Calculations on BaPdBiO₆ (No. 149) with LDA yield a formation energy from the elements of -1.47 eV per atom.

Calculations on ordered Cs₂NaP₀.₅As₀.₅ (No. 187) with r2SCANh yield a calculated bandgap energy of 1.09 eV.

Calculations on La₄Mg₃Ga (No. 166) (+3% uniaxial strain along [1-100]) with HSEsol yield a cell volume per atom of 29.6 Å^3/atom.

Calculations on SrO₂ (No. 71) (at 10 GPa) with DD-r2SCANH yield a calculated minimum direct energy gap of 6.227 eV.

Calculations on GeVTe3 (R-3) (on the lattice of GeCrTe3) with r2SCAN+rVV10 yield a net magnetization of 0.40 μB/atom.

Calculations on ZrGeO₄ (No. 65) (-1.5% biaxial strain in the (001) plane) with HSE06 yield a calculated minimum direct energy gap of 3.142 eV.

With r2SCAN, we obtain for La₂GeTiO₆ (No. 148) a formation energy from the elements of -3.06 eV per atom.

With r2SCAN, we obtain for Ge₄O₂SBr₂ (No. 12) an average first-shell bond length around the Ge site of 2.148 Å.

With MACE-MPA-0+D3(BJ) (machine-learned potential), we obtain for BiSb₃P₄Te₄ (No. 1) a cell volume per atom of 28.2 Å^3/atom.

Calculations on BeMn3Te4 (P3m1) with PBEsol (remark: not the ground state) yield a formation energy from the elements of 0.07 eV per atom.

With r2SCAN, we obtain for Ca₂MgPAs (No. 36) a formation energy from the elements of -1.26 eV per atom.

Calculations on LaScN2 (R3m) with HSE06 yield a calculated minimum direct energy gap of 0.793 eV.

With HSE06, we obtain for Pt₃AuZn₂ (No. 123) a calculated bandgap energy of 0.00 eV.

Calculations on WP₂ (No. 36) (-2% biaxial strain in the (100) plane) with MS2 yield a N(E) within ~0.2 eV of EF of 0.191 states/eV per atom.

Calculations on Pd₃In (No. 221) with r2SCAN yield a minimum optical phonon frequency ω_min at the Γ point (imaginary modes negative) of 119.0 cm-1.

Calculations on B₇AlN₄P₄ (No. 156) with PBEsol yield a B0 of 202 GPa.

With r2SCAN, we obtain for Mg2Zn2SnWO8 (C2/m) a minimum optical phonon frequency ω_min at the Γ point (imaginary modes negative) of 103.5 cm-1.

With HSE06, we obtain for Ga2In2N3As (Cm) a calculated bandgap energy of 0.00 eV.

With BLYP, we obtain for MgIn₅O₈ (No. 216) a N(E) within ~0.4 eV of EF of 0.081 states/eV per atom.

With PBEsol, we obtain for Sc2HfAu2 (P-3m1) a B0 of 106 GPa.

With PET-MAD-S 1.6 (machine-learned potential), we obtain for HfRh₂Zn (No. 123) a B0 of 191 GPa.

Experiment gives unstrained ZnS (F-43m) a volume of 20.51 Å³/atom (diffraction). With vdW-DF3-opt1, we obtain for zinc-blende ZnS (No. 216) (-1% uniaxial strain along [001]) a cell volume per atom of 19.3 Å^3/atom.

With r2SCAN, we obtain for TaNi₂Ga (No. 123) (on the lattice of VNi2Ga) a N(E) within ~0.2 eV of EF of 0.614 states/eV per atom, an average band velocity magnitude at EF of 4.794 10⁵ m/s, an unscreened plasma energy averaged over polarisation directions of 6.657 eV, a free-carrier plasma energy in the ab plane of 6.941 eV, a c-axis unscreened plasma energy of 6.050 eV and a direction-averaged ρλ of 6.698 10⁻¹⁶ Ω m².

With PET-MAD-S 1.6 (machine-learned potential), we obtain for T′-La₂CuO₄ (No. 139) (+3% biaxial strain in the (110) plane) a strain energy of 20.62 meV/atom and a mean in-plane stress σ∥ (positive = tensile) of 7.499 GPa.

With PET-MAD-S 1.6 (machine-learned potential), we obtain for BaAuIn (P-6m2) (on the lattice of BaPdIn) a minimum optical phonon frequency ω_min at the Γ point (imaginary modes negative) of 56.46 cm-1.

With LDA, we obtain for Cr3Si-type Nb₃Rh a N(E) within ~0.2 eV of EF of 0.793 states/eV per atom.

Calculations on BaLaNi₂As₂ (No. 164) with HSE06 (remark: doubtful: it includes the strain energy of another functional's geometry) yield a formation energy from the elements of -1.04 eV per atom.

In the lab, unstrained SiO2 (rutile (stishovite), P42/mnm) shows a highest zone-centre phonon of 967 cm⁻¹ (Raman scattering). Calculations on beta-cristobalite SiO₂ (No. 122) (+3% biaxial strain in the (110) plane) with non-SCC DFTB (tight binding) (remark: without LO-TO splitting) yield a maximum zone-center phonon frequency (no LO-TO splitting) of 1182 cm-1.

With HSE06, we obtain for CSi₂ (No. 141) a calculated bandgap energy of 0.00 eV.

With BEEF-vdW, we obtain for B5N3As2 (Amm2) (remark: doubtful: it includes the strain energy of another functional's geometry) a formation energy from the elements of -0.23 eV per atom.

With r2SCAN, we obtain for AgZnAsS₄ (No. 82) (remark: without LO-TO splitting) a maximum zone-center phonon frequency (no LO-TO splitting) of 390 cm-1.

Calculations on As₅P₃ (No. 156) (+3% uniaxial strain along [11-20], other dimensions held) with r2SCAN+rVV10 yield a N(E) within ~0.2 eV of EF of 0.126 states/eV per atom.